Calculated properties

According to DFT-r2SCAN, AlN (wurtzite), Y content 8.33% of cation sites ((0001) layer biaxially strained by -2%, one Al44Y4N48 quasirandom cell, no configurational averaging) (remark: not checked against measurements) has an a-axis length of 3.107 Å and a c of 5.096 Å.
According to r2SCAN+rVV10, GaN with 20.8% cation-site Sc doping in the layered-hexagonal (h-BN-type) phase, layers held planar (fully relaxed, single Ga38Sc10N48 SQS) has an a-axis length of 3.396 Å and a c of 4.585 Å.
At the DFT-r2SCAN level, rocksalt HfC [Fm-3m] shows a unit cell dimension a of 4.641 Å. As measured, HfC (Fm-3m) has a = 4.636 Å (powder, X-ray diffraction).
According to r2SCAN+rVV10, magnesium- and zirconium-codoped wurtzite GaN, with 8.33% and 8.33% of cation sites occupied, respectively ((0001) layer biaxially strained by 0%, one Ga40Mg4Zr4N48 quasirandom cell, no configurational averaging) (remark: not checked against measurements) has an a-axis length of 3.232 Å and a c of 5.192 Å.
According to DFT-r2SCAN, zinc blende AlN with Sc on 4.17% of the cation sites (stress-free, one quasi-random Al46Sc2N48 cell) has an a-axis length of 4.392 Å.
At the DFT-PBEsol level, rock salt GaN with Zn on 6.25% of the cation sites and compensating vacancies on 2.08% of the N sites (stress-free, one quasi-random Ga45Zn3N47 cell) (remark: not checked against measurements) shows an a-axis length of 4.233 Å.
According to DFT (LDA), the polar Pca2₁ phase of Hf0.5Zr0.5O2 with 12.5 cat.% Gd and 12.5 cat.% Ta (fully relaxed, single Hf12Zr12Gd4Ta4O64 SQS) (remark: not checked against measurements) has an a-axis length of 5.214 Å, a b-axis lattice parameter of 5.027 Å and a c of 5.044 Å.
At the r2SCAN+rVV10 level, ZnO (wurtzite), Be content 25% of cation sites ((0001) layer biaxially strained by -1%, one Zn36Be12O48 quasirandom cell, no configurational averaging) (remark: not checked against measurements) shows an a-axis length of 3.058 Å and a c of 5.022 Å.
According to r2SCAN+rVV10, AlN with 8.33% cation-site Gd doping in the layered-hexagonal (h-BN-type) phase, layers held planar (epitaxial constraint: wurtzite-phase (0001), biaxial strain -3%, single quasirandom configuration, Al44Gd4N48) (remark: not checked against measurements) has an a-axis length of 3.074 Å and a c of 5.351 Å.
According to RPBE, half-Heusler SnAuMg [F-43m] has a unit cell dimension a of 6.5785 Å. In experiments on it, a = 6.41 Å (diffraction).
According to r2SCAN+rVV10, polar orthorhombic (Pca21) HfO2 with Y on 6.25% of the cation sites, compensating vacancies on 1.56% of the O sites and uncompensated vacancies on 3.12% of the O sites (stress-free, one quasi-random Hf30Y2O61 cell) (remark: not checked against measurements; an electronic state is unsure) has an a-axis length of 5.238 Å, a b-axis lattice parameter of 5.036 Å and a c of 5.056 Å.
At the DFT (LDA) level, rock salt Al0.67Sc0.33N with Ca on 6.25% of the cation sites and compensating vacancies on 2.08% of the N sites (stress-free, one quasi-random Al29Sc16Ca3N47 cell) (remark: not checked against measurements) shows an a-axis length of 4.231 Å.
According to r2SCAN+rVV10, the perovskite modification of SrTiO3 ((111) epilayer with -3% biaxial strain, sp. gr. C2/m, pseudocubic a ≤ b ≤ c) (remark: not checked against measurements) has a unit-cell dimension a of 3.836 Å, a unit cell parameter b of 3.851 Å, a lattice constant c of 3.851 Å, a volume per formula unit of 56.79 Å³, an avg. ∠M–X–M (X = anion linking MX₆ octahedra) of 170.2 deg and a largest departure of a unit-cell angle from 90° of 2.1 deg.
According to DFT-r2SCAN, GaN (wurtzite), Yb content 16.7% of cation sites (fully relaxed, single Ga40Yb8N48 SQS) (remark: not checked against measurements) has an a-axis length of 3.278 Å and a c of 5.245 Å.
At the DFT (LDA) level, AlN (wurtzite), Sc content 25% of cation sites ((0001) layer biaxially strained by -1%, one Al36Sc12N48 quasirandom cell, no configurational averaging) (remark: not checked against measurements) shows an a-axis length of 3.171 Å and a c of 4.997 Å.
According to DFT (LDA), GaN with 4.17% cation-site Er doping in the layered-hexagonal (h-BN-type) phase, layers held planar (fully relaxed, single Ga46Er2N48 SQS) (remark: not checked against measurements) has an a-axis length of 3.308 Å and a c of 4.663 Å.